optB88-vdW gives tetragonal strontium acetylide a lattice constant a of 4.084 Å and a unit-cell parameter c of 6.788 Å. As measured, it has a = 4.12, c = 6.72 Å (CaC2 type).
r2SCAN+rVV10, corrected for spin-orbit coupling predicts that triclinic cupric tungstate in P1̄ has a calculated bandgap energy of 1.14 eV. In the lab, it shows a band gap of 2.25 eV.
DD-r2SCANH with spin-orbit coupling predicts that rocksalt barium monoselenide in Fm3̄m (r2SCAN+rVV10 optimized structure) has a calculated smallest direct band-gap energy Eg,dir of 3.55 eV. As measured, BaSe (Fm-3m) has a smallest direct gap of 3.66 eV (NaCl type, single crystal, 2 K, direct gap at X point).
revPBE gives In₃Ce in Pm3̄m an average volume per atom of 26.9 Å^3/atom. In the lab, In3Ce (Pm-3m) shows a volume of 25.80 Å³/atom (diffraction).
r2SCAN0 gives ε-tellurium(IV) iodide (r2SCAN+rVV10 optimized structure) a calculated smallest direct band-gap energy Eg,dir of 3.00 eV.
mTASK gives bytízite (Cu₃SbSe₃) (at the r²SCAN equilibrium geometry) a calculated smallest direct band-gap energy Eg,dir of 1.18 eV.
revPBE+D3 predicts that Heusler SnHfRu₂ has a ΔEf of -0.67 eV/atom.
HSEsol gives In₅RhCe in P4/mmm a net magnetization of 0.14 Bohr magnetons per atom.
B3LYP predicts that indium trihydroxide in R3̄ has an average volume per atom of 9.4 Å^3/atom.
PBE predicts that orthorhombic palladium disulfide has an average volume per atom of 22.5 Å^3/atom. In the lab, it shows a volume of 18.99 Å³/atom (diffraction).
vdW-DF-cx predicts that Ir₃La in R3̄m has an average volume per atom of 18.2 Å^3/atom.
PBEsol predicts that alpha-Li2IrO3 in C2/m has a spin moment per Ir atom of 0.43 μ_B. In experiments on it, the ordered moment is 0.4 μB (for Ir, 5.9 K, neutron powder diffraction).
PBE+D3 predicts that La₅Si₃ in I4/mcm has a lattice constant a of 7.925 Å and a unit-cell parameter c of 13.581 Å. When it is measured, a = 7.95 Å.
PBE+D3 gives O'3-NaNiO2 in C2/m (remark: in its own antiferromagnetic order) a net magnetization of 0.00 Bohr magnetons per atom.
optB88-vdW gives FeB-type manganese monoboride in Pnma a spin moment per Mn atom of 1.83 μ_B.
HSE06+D3 predicts that iridarsenite (IrAs2) in P21/c has a ΔEf of -0.68 eV/atom.